Calculated properties

DFT (PBEsol) gives Hf4CrN4 (I4/m) a density of states within about 0.2 eV of the Fermi energy of 0.242 states/eV per atom, a near-E_F spin polarization of -33.37 % and a max. atomic spin moment m_s of 0.295 Bohr magnetons.
DFT (LDA) gives Rb2RuF6 (P-3m1) (lattice parameters set to Cs2RuF6 values) a density of states within about 0.2 eV of the Fermi energy of 0.889 states/eV per atom, a near-E_F spin polarization of -100 % and a max. atomic spin moment m_s of 1.510 Bohr magnetons.
TPSS predicts that Ni3In2 (P-3m1) (lattice parameters set to Au3In2 values) has a density of states within about 0.2 eV of the Fermi energy of 0.944 states/eV per atom, a near-E_F spin polarization of -33.92 % and a max. atomic spin moment m_s of 0.623 Bohr magnetons.
DFT (r2SCAN) gives ZrIrNiSn (R3m) (+1.2% axial strain in the [11-20] direction) (remark: doubtful) a density of states within about 0.2 eV of the Fermi energy of 0.711 states/eV per atom, an average band velocity magnitude at E_F of 3.286 10⁵ m/s, an E_strain of -0.026 meV atom⁻¹ and an axial stress under uniaxial loading (tensile positive) of 1.204 GPa.
SCAN+rVV10 predicts that B2 zinc oxide has a density of states within about 0.2 eV of the Fermi energy of 0.055 states/eV per atom.
DFT (r2SCAN) predicts that MoPt2 (Immm) (at 12 gigapascals) has a density of states within about 0.2 eV of the Fermi energy of 0.560 states/eV per atom and an average band velocity magnitude at E_F of 5.817 10⁵ m/s.
HSE03 gives TiZnMg2 (P4/mmm) a density of states within about 0.2 eV of the Fermi energy of 0.591 states/eV per atom and an average band velocity magnitude at E_F of 4.344 10⁵ m/s.
optB88-vdW gives HfSi (Cmmm) a density of states within about 0.2 eV of the Fermi energy of 0.437 states/eV per atom and an average band velocity magnitude at E_F of 5.377 10⁵ m/s.
TPSS predicts that In4SnC2Se (P-6m2) has a density of states within about 0.2 eV of the Fermi energy of 0.243 states/eV per atom.
hybrid DFT (HSE06) predicts that Al5PtCo2 (I4/mmm) has a density of states within about 0.2 eV of the Fermi energy of 0.352 states/eV per atom, a VRH shear modulus G of 65.37 GPa, a modulus of elasticity (Hill average) of 172.4 GPa, a C11 of 277.6 GPa, a C12 of 107.3 GPa and a C13 of 129.0 GPa.
WC predicts that ZrNb2Si2C5 (P3m1) has a density of states within about 0.2 eV of the Fermi energy of 0.377 states/eV per atom.
WC gives Ni3In2Te2 (C2/m) a density of states within about 0.2 eV of the Fermi energy of 0.488 states/eV per atom.
SG4 predicts that Cu5Al4 (I4/mmm) has a density of states within about 0.2 eV of the Fermi energy of 0.331 states/eV per atom.
r2SCAN+rVV10 gives Sr2HfMoO6 (Fm-3m) (remark: doubtful: a missing or small moment may come from starting with too little spin, or none) a density of states within about 0.2 eV of the Fermi energy of 0.447 states/eV per atom.
DFT (r2SCAN) gives CoCuAl (I4mm) (at 8 GPa) a density of states within about 0.2 eV of the Fermi energy of 0.417 states/eV per atom and an average band velocity magnitude at E_F of 4.441 10⁵ m/s.
hybrid DFT (HSE06) predicts that Pt2Cu4Al (R3m) has a density of states within about 0.2 eV of the Fermi energy of 0.298 states/eV per atom.
DFT (PBEsol) gives HfNbCoSi2 (C2/m) (biaxial ε_∥ = +3%, (010) plane) a density of states within about 0.2 eV of the Fermi energy of 0.623 states/eV per atom, an E_strain of 22.65 meV atom⁻¹ and an average in-plane normal stress (+ tensile, − compressive) of 7.891 GPa.
r2SCAN+rVV10 gives Zr3Ti3Ir2 (R32) a density of states within about 0.2 eV of the Fermi energy of 1.162 states/eV per atom.
LDA (VWN) gives L12 Fe3Ga (Pm-3m) a density of states within about 0.2 eV of the Fermi energy of 0.638 states/eV per atom, an average band velocity magnitude at E_F of 2.552 10⁵ m/s, a near-E_F spin polarization of 4.23 % and a max. atomic spin moment m_s of 2.265 Bohr magnetons. Experiment gives Fe3Ga (Fm-3m) an ordered moment of 1.7 μB (for Fe).
DFT (r2SCAN) gives V3GeSi5 (I4mm) (lattice parameters set to W3GeSi5 values) a density of states within about 0.2 eV of the Fermi energy of 0.413 states/eV per atom.
OFR2 gives TiAl2 (Cmcm) (lattice parameters set to TiSi2 values) a density of states within about 0.2 eV of the Fermi energy of 0.513 states/eV per atom.
LAK predicts that Ti3Rh2Cu2Al (Pmm2) (biaxial ε_∥ = +1.6%, (001) plane) has a density of states within about 0.2 eV of the Fermi energy of 0.815 states/eV per atom.
WC predicts that Nb5Ir4Pd (P4/mmm) has a density of states within about 0.2 eV of the Fermi energy of 0.827 states/eV per atom.
DFT (r2SCAN) gives MgLa2NiIn (P4/mmm) (+3% shear strain between [110] and [001]) a density of states within about 0.2 eV of the Fermi energy of 0.776 states/eV per atom, an E_strain of 1.864 meV atom⁻¹ and a shear stress of 0.701 GPa.
DFT (r2SCAN) gives La3Zn2Sn2 (Immm) a density of states within about 0.2 eV of the Fermi energy of 0.714 states/eV per atom.
DFT (PBEsol) gives PtRhNiAl3 (P4mm) (+2.4% uniaxial strain along [110]) a density of states within about 0.2 eV of the Fermi energy of 0.448 states/eV per atom.
rev-vdW-DF2 predicts that Sb2Ga2Se3Te3 (P2/m) has a density of states within about 0.2 eV of the Fermi energy of 0.357 states/eV per atom.
vdW-DF-cx predicts that RhPt3 (Pm-3m) (+2.4% biaxial (001) strain at constant perpendicular cell length) has a density of states within about 0.2 eV of the Fermi energy of 1.926 states/eV per atom, an average band velocity magnitude at E_F of 3.233 10⁵ m/s, an E_strain of 29.73 meV atom⁻¹ and an average in-plane normal stress (+ tensile, − compressive) of 12.69 GPa.
rMS-RPBEl predicts that Nb4Ge3 (I4/mmm) (lattice parameters set to Nb4Sn3 values) has a density of states within about 0.2 eV of the Fermi energy of 0.745 states/eV per atom.
r2SCAN+SOC gives CaPt2Au4 (I4/mmm) (-1.2% axial strain in the [110] direction) a density of states within about 0.2 eV of the Fermi energy of 0.401 states/eV per atom.
DFT (PBEsol) gives ZrTi4Ir (C2/m) a density of states within about 0.2 eV of the Fermi energy of 1.228 states/eV per atom.
r2SCAN+D3(BJ) gives VSe3 (Cmcm) (at 1 gigapascals) a density of states within about 0.2 eV of the Fermi energy of 0.376 states/eV per atom.